DFT results

Calculations on Sr2HfRuO6 (C2/m) with PBEsol yield a volume of 12.7 Å³/atom. With SevenNet-l3i5 (machine-learned potential), we obtain for B2 NiSi (Pm3̄m) a volume of 11.3 Å³/atom. As measured, NiSi (Pnma) has a volume of 12.09 Å³/atom (diffraction). Calculations on V₂Nb₂BaO₁₁ (R3̄m) with PBE yield a volume of 16.2 Å³/atom. With PET-MAD-S 1.6 (machine-learned potential), we obtain for AlTiAs (Fdd2) ((001) in-plane biaxial strain of +3.6%) a volume of 16.8 Å³/atom. With PBEsol, we obtain for ordered W₀.₃₇₅Mo₀.₆₂₅ (Cmm2) (uniaxial strain ∥ [100]: +2.4%) a volume of 15.7 Å³/atom. Calculations on Ti4CN3 (P-3m1) with PBEsol yield a volume of 9.6 Å³/atom. With r2SCAN, we obtain for Zn₂CdMg₃Se₆ (P3m1) a volume of 25.5 Å³/atom. Calculations on 4H-Ag (P6₃/mmc) with PET-OMAD-S (machine-learned potential) yield a volume of 16.6 Å³/atom. Experiment gives it a volume of 18.04 Å³/atom (diffraction). With PET-OMat-S (machine-learned potential), we obtain for Ga₄InAs₂Sb₃ (R3m) ((0001) in-plane biaxial strain of +1%) a volume of 29.1 Å³/atom. Calculations on TaMo₂NbS₈ (P6̄m2) (P = 2 GPa) with r²SCAN+D3(BJ) yield a volume of 18.0 Å³/atom. With PBE+D3(BJ), we obtain for ordered In₀.₅Ga₀.₅S (P6₃mc) a volume of 23.8 Å³/atom. With PBE, we obtain for Ni₂CoMn (F4̄3m) a volume of 11.5 Å³/atom. With MACE-MPA-0 (machine-learned potential), we obtain for Ni₃FeS₈ (R3̄) a volume of 14.2 Å³/atom. Calculations on Ta2AsP (Imm2) (+1% uniaxial strain along [010]) with MACE-MPA-0 (machine-learned potential) yield a volume of 16.6 Å³/atom. Calculations on ordered Ge₀.₁₂₅Si₀.₈₇₅C (R3m) with r2SCAN yield a volume of 10.5 Å³/atom. Calculations on Sn₂ZrPb₃O₉ (Pmm2) ((001) in-plane biaxial strain of -0.5%) with r2SCAN yield a volume of 14.0 Å³/atom. With MS2, we obtain for B8 AlAs a volume of 17.9 Å³/atom. In the lab, AlAs (F-43m) shows a volume of 22.67 Å³/atom (diffraction). Calculations on Zn₂Hg₂CdS₅ (Imm2) ((010) in-plane biaxial strain of -1.5%) with PET-MAD-S 1.6 (machine-learned potential) yield a volume of 22.7 Å³/atom. Calculations on ZrTi3NbN5 (I4mm) (+2.4% biaxial strain in the (001) plane) with r2SCAN yield a volume of 10.8 Å³/atom. Calculations on Sn₂CdZnO₄ (Amm2) with MACE-MPA-0 (machine-learned potential) yield a volume of 17.1 Å³/atom. With PBEsol, we obtain for Ni2PtPd (C2/m) (-1% biaxial strain in the (001) plane) a volume of 12.7 Å³/atom. Calculations on MoTiN₂ (P3m1) with SevenNet-l3i5 (machine-learned potential) yield a volume of 10.1 Å³/atom. With LAK, we obtain for Cd4Se3Te (Cm) a volume of 32.2 Å³/atom. Calculations on NbTaK₂O₆ (Fm3̄m) with MACE-MPA-0 (machine-learned potential) yield a volume of 13.2 Å³/atom. Calculations on Ba2SrTi2SnO9 (Cmmm) with vdW-DF yield a volume of 13.8 Å³/atom. With AM05, we obtain for B2 PdTi a volume of 15.3 Å³/atom. In the lab, it shows a volume of 16.08 Å³/atom (diffraction). With PBEsol, we obtain for NbFeBa₂O₆ (P4/mmm) ((001) in-plane biaxial strain of +1.5%) a volume of 13.4 Å³/atom. With PET-OMAD-S (machine-learned potential), we obtain for C54 TiSi2 (Fddd) a volume of 13.8 Å³/atom. In the lab, it shows a volume of 14.14 Å³/atom (diffraction). Calculations on AlGa₃InP₅ (R3m) ((0001) in-plane biaxial strain of +0.75%) with GFN1-xTB (tight binding) yield a volume of 23.0 Å³/atom. With Vashishta (force field), we obtain for wurtzite InP (P63mc) (+1% uniaxial strain along [0001]) a volume of 25.9 Å³/atom. Experimentally, unstrained InP (F-43m) has a volume of 25.41 Å³/atom (diffraction). With MACE-MPA-0+D3(BJ) (machine-learned potential), we obtain for NaBH8O7 (P-1) a volume of 8.7 Å³/atom. When it is measured, the volume is 8.69 Å³/atom (diffraction). With PBE+D3(BJ), we obtain for K5AgSe3 (P-62m) (+0.75% biaxial strain in the (0001) plane) a volume of 35.6 Å³/atom.